First-principles data

r2SCAN+rVV10 predicts that C4H10Cl4S2Te (space group P2_1) has a formation enthalpy of -0.33 eV/atom.
r2SCAN gives Ni9MoGe2 (space group P4/mmm) a formation enthalpy of -0.14 eV/atom.
r2SCAN predicts that AlZrFe2 (space group Pmma) has a formation enthalpy of -0.24 eV/atom.
r2SCAN+rVV10 gives MgLi3Na3I8 (space group R-3m) a formation enthalpy of -1.37 eV/atom.
r2SCAN predicts that Ca3Au2Zn2As4 (space group P-3m1) has a formation enthalpy of -0.89 eV/atom.
r2SCAN predicts that Ga3Sc5 (space group P6_3/mcm) has a formation enthalpy of -0.59 eV/atom. Experimentally, Ga3Sc5 (P63/mcm) has a formation enthalpy of -475 kJ/mol (give or take 0.021, by high-temperature direct synthesis calorimetry).
r2SCAN gives FeMnSc2Si2C (space group Cm) a formation enthalpy of -0.60 eV/atom.
r2SCAN+rVV10 gives CrRbP2Se3S4 (space group C2) a formation enthalpy of -0.64 eV/atom.
r2SCAN gives Zn2Cu3Ba (space group P6/mmm) a formation enthalpy of -0.06 eV/atom.
r2SCAN predicts that Zn2Rh2B (space group P4/mbm) has a formation enthalpy of -0.41 eV/atom.
r2SCAN gives HfCs2Te3O12 (space group R-3m) a formation enthalpy of -1.80 eV/atom.
r2SCAN gives V2Mg2BaO8 (space group I4_1/acd) a formation enthalpy of -2.96 eV/atom.